First-principles data

Hg4Zn4S3Te5 [P3m1, No. 156], under uniaxial strain of +3.6% in the [1-100] direction, other dimensions fixed by DFT-PBEsol -> ΔE vs. the undeformed cell 6.549 meV/atom, stress along the uniaxial loading direction (positive for tension) 2.073 GPa
La2TiGaO6 [P4/mmm, No. 123] by DFT-PBE -> total DOS at the Fermi energy 0.300 states/eV per atom, largest local magnetic moment (spin contribution) 0.547 Bohr magnetons
ordered Mg0.5Zn0.5O [P-4m2, No. 115], biaxial ε∥ = +1%, (001) plane by DFT (LDA) -> calculated smallest direct gap 2.058 eV; vs experimental value: Mg0.5Zn0.5O (alloy, P63mc): band gap = 4.5 eV (film)
cristobalite-type boron phosphate by HSE06@PBE -> calculated electronic band gap 9.57 eV
SrCuSb [P6_3/mmc, No. 194] by MS2 -> calculated electronic band gap 0.00 eV
MgCdSn2O6 [R3, No. 146] by WC -> calculated electronic band gap 1.51 eV
Ga2AlP3 [P3m1, No. 156], biaxial ε∥ = +1.2%, (0001) plane by RPBE+D3(BJ) -> calculated smallest direct gap 1.604 eV
NbWTe4 [P-6m2, No. 187], under uniaxial strain of +3.6% in the [1-100] direction, other dimensions fixed by rev-vdW-DF2 -> calculated electronic band gap 0.00 eV
TiNbAl2 [Fm-3m, No. 225] by MACE-MPA-0 (machine-learned potential) -> volume 16.9 Å^3/atom
Li2NbAsO6 [R-3, No. 148] by DFT-PBE -> density 4.672 g cm⁻³, mean distance to the closest neighbouring atom 1.899 Å, unit-cell edge length a 5.098 Å, c 13.16 Å, mean bond length between the As site and its 6 nearest neighbours 1.858 Å
Se (selenium) [Pm-3m, No. 221] by LAK (remark: doubtful: it includes the strain energy of another functional's geometry) -> ΔE relative to P3121 350.5 meV/atom
Li2PbSrH6 [P4/mmm, No. 123] by DFT-PBEsol -> K0 49 GPa